First-principles data

Measurements on AgBiP2S6 (P-1) find a band gap of 1.7 eV (powder, 295 K, diffuse reflectance).
Q: What does HSE06 hybrid DFT give for AgBiP2S6 [P21]?
A: The theoretical band gap is 2.3 eV.

Experiment gives Na0.5Bi0.5TiO3 (alloy, rhombohedral perovskite, R3c) a density of 6.01 g/cm³ (ceramic, X-ray density, powder XRD Rietveld).
Task: estimate the r2SCAN meta-GGA result for NaBiTi2O6 [Pc].
Answer: density 5.99 g/cm³, energy above competing phases 2 meV/atom and cohesive energy 5.63 eV/atom

Task: estimate the r2SCAN meta-GGA result for ordered LiIn<sub>1.5</sub>Al<sub>0.5</sub> [Pmma, no. 51].
Answer: magnetic moment 0.0 μB per atom

Task: estimate the r²SCAN, from the Fermi surface result for SrPt<sub>3</sub>P [P4/nmm, no. 129].
Answer: mean plasma frequency 3.66 eV

Task: estimate the r2SCAN meta-GGA result for LiNbCo2 [I4/mmm].
Answer: largest atomic moment 1.33 μB, magnetisation 0.00 T, size of the spin polarisation at Fermi level 0.0 % and lead of parallel spins over the best other order -115.4 meV per magnetic atom

Task: estimate the r²SCAN+rVV10 result for Zn(NO<sub>3</sub>)<sub>2</sub> [R-3, no. 148].
Answer: volume 11 Å³ per atom

Task: estimate the r²SCAN+rVV10 result for Ba2Si [Pnma].
Answer: volume 38 Å³ per atom

Q: What does r2SCAN meta-GGA give for BaNiPbSn<sub>3</sub> [Cmcm, no. 63]?
A: The root-mean-square Fermi velocity is 5.97 10⁵ m/s and the ratio of the highest to the lowest plasma frequency is 1.15.

Q: What does r2SCAN meta-GGA give for Ta3AsTe3 [P63/m]?
A: The formation energy is -0.5 eV per atom.

Q: What does r2SCAN meta-GGA give for Ba<sub>2</sub>PbZrO<sub>6</sub> [R32, no. 155]?
A: The magnetic moment is 0.0 μB per atom.

Task: estimate the r²SCAN+rVV10 result for CsInSiS4 [P4/nbm].
Answer: theoretical least direct gap 3.33 eV

Q: What does r2SCAN meta-GGA give for Sr<sub>2</sub>CdUO<sub>6</sub> [P2<sub>1</sub>/c, no. 14]?
A: The magnetic moment is 0.0 μB per atom.

Q: What does r2SCAN meta-GGA give for Th<sub>3</sub>Pd<sub>2</sub> [R-3, no. 148]?
A: The magnetic moment is 0.0 μB per atom.

Q: What does r²SCAN+rVV10 give for Cs2PbI2Cl2 [I4/mmm]?
A: The density is 4.41 g/cm³, the energy above competing phases is -7 meV/atom and the cohesive energy is 3.14 eV/atom.

Task: estimate the r2SCAN meta-GGA result for NaPt [P6<sub>3</sub>/mmc, no. 194].
Answer: magnetic moment 0.0 μB per atom

Q: What does the Bethe-Salpeter equation for an X-ray absorption spectrum (on r²SCAN's bands) give for Li(H<sub>2</sub>S)(SH) [C2/m, no. 12]?
A: The cross-section at the first peak of the Li K edge by the Bethe-Salpeter equation is 6.700 Mb.

Q: What does r²SCAN+rVV10 give for AgGa<sub>2</sub>O<sub>4</sub>H [R-3m, no. 166]?
A: The formation energy is -1.6 eV per atom.

Q: What does DFT (PBEsol) give for SrLaNi4P4 [Cmmm]?
A: The mean linear thermal expansion at 300 K in the full quasi-harmonic approximation by PBEsol is 19.3 10⁻⁶/K, the share of the other modes' expansion at 300 K that stiffening modes cancel, by PBEsol is 0.0 % and the product of the bulk modulus at 0 K and the squared mean linear expansion at 300 K by PBEsol is 29.4 J/(m³ K²).

Q: What does r²SCAN+rVV10 give for Na<sub>2</sub>LiAgTe<sub>2</sub> [Pmc2<sub>1</sub>, no. 26]?
A: The magnetic moment is 0.0 μB per atom.

Q: What does r2SCAN meta-GGA give for CaZn<sub>5</sub> [P6/mmm, no. 191]?
A: The phonon-limited resistivity at 300 K along the best direction is 9.42 μΩ cm, the ratio of the highest to the lowest resistivity by direction is 1.52, the phonon-limited resistivity at 77 K by Ziman's formula in r2SCAN is 2.24 μΩ cm, the rise of the phonon-limited resistivity with temperature at 300 K in r2SCAN is 0.35 % per K, the Drude lifetime of the electrons at 300 K in r2SCAN is 10.1 fs and the plasma energy in r2SCAN is 6.30 eV.

Q: What does r²SCAN+rVV10 give for YAlN<sub>2</sub> [P3m1, no. 156]?
A: The magnetic moment is 0.0 μB per atom.

Task: estimate the vdW-DF-cx result for CsHI<sub>2</sub>Cl<sub>2</sub> [Cm, no. 8].
Answer: formation energy -0.9 eV per atom

Task: estimate the r2SCAN meta-GGA result for TlTaF6 [R-3].
Answer: electronic permittivity 2.52, lowest optical vibration at Γ 40 cm⁻¹ and highest vibration at Γ, with the longitudinal shift 683 cm⁻¹

Q: What does r2SCAN meta-GGA give for InGaSe<sub>3</sub> [P6<sub>1</sub>, no. 169] (remark: without LO-TO splitting)?
A: The highest zone-center phonon is 269 cm⁻¹.